formula  symmetry  system  lab value  theory  remark  result
Zn4SO7  F-43m, cubic  -  -  PET-MAD-S 1.6 (machine-learned potential)  -  aggregate compressional wave velocity VP 6.169 km s⁻¹; polycrystalline transverse sound velocity 2.614 km s⁻¹; Debye temperature from elastic constants 390.3 K
intermetallic Ru3RhCo2Al6  Cm, monoclinic  under biaxial strain of -1.2% in the (001) plane  -  GGA-PBE  -  calculated band gap 0.00 eV
InAl6PAs6  Imm2, orthorhombic  -  -  WC  -  hole effective mass (harmonic mean over directions) 0.243 m_0
iron mononitride  I4/mmm, tetragonal  -  -  GGA-PBEsol  -  net magnetic moment μ 0.00 μB/atom
MoSSe  -  2D sheet, biaxial in-plane strain ε = +1%  -  PBE0@PBE  -  calculated band gap 2.60 eV
In3GaP2As2  Amm2, orthorhombic  at a pressure of 2 GPa  -  GGA-PBEsol  doubtful: the gap is so narrow that the bands may be inverted  electron band mass 0.02 m_0
LaAlTa2S8 (lanthanum aluminum tantalum sulfide)  Cm, monoclinic  under biaxial strain of -3% in the (001) plane  -  RPBE  doubtful: it includes the strain energy of another functional's geometry  E_strain 20.87 meV per atom
PtPdF8 (platinum palladium fluoride)  C2, monoclinic  ε_[100] = -1%, uniaxial  -  GGA-PBE  -  E_strain 0.188 meV per atom; σ (uniaxial, tension positive) -0.251 GPa
iron monoaluminide  Pm-3m, cubic  -  ordered moment 0 μB (for Fe)  r2SCAN meta-GGA  -  electronic density of states near the Fermi level (within about 0.2 eV) 1.417 states/eV per atom; average Fermi velocity 2.865 10⁵ m/s; spin polarization near the Fermi level -70.09 %; maximum atom-resolved spin moment 1.981 μB
intermetallic PtAu4  Immm, orthorhombic  -  -  GGA-PBEsol  -  electronic density of states near the Fermi level (within about 0.2 eV) 0.362 states/eV per atom
In3GaS4 (indium gallium sulfide)  Pm, monoclinic  -  -  r2SCAN+D3(BJ)  -  hole effective mass (harmonic mean over directions) 0.374 m_0
Al10P8SbAs  Pm, monoclinic  -  -  PBE+D3  doubtful  electron band mass 0.32 m_0
Ti8C5 (titanium carbide)  R-3m, rhombohedral  under biaxial strain of +1% in the (0001) plane  unstrained Ti8C5 (trigonal ordered, R-3m): a = 6.115, c = 14.9 Å  GGA-PBEsol  -  length of lattice vector a 6.136 Å; c 14.65 Å; theoretical density 4.622 g/cm^3; average nearest-neighbour interatomic distance 2.105 Å; distance from titanium to the closest atom in its first coordination shell 2.094 Å; longest Ti–neighbour distance in the first coordination sphere 2.160 Å
K2TaNbO6 (potassium tantalum niobium oxide)  P4/mmm, tetragonal  under biaxial strain of +1% in the (110) plane  -  rSCAN  -  calculated direct gap Eg,dir 2.321 eV
Pb2AsNbO6  Pmm2, orthorhombic  -  -  GGA-PBE  -  electron band mass 0.36 m_0
titanium(III) nitride  Fm-3m, cubic  in the HfN lattice  unstrained TiN (rock-salt, Fm-3m): bulk modulus 318 GPa  GGA-PBE  -  bulk elastic modulus 106 GPa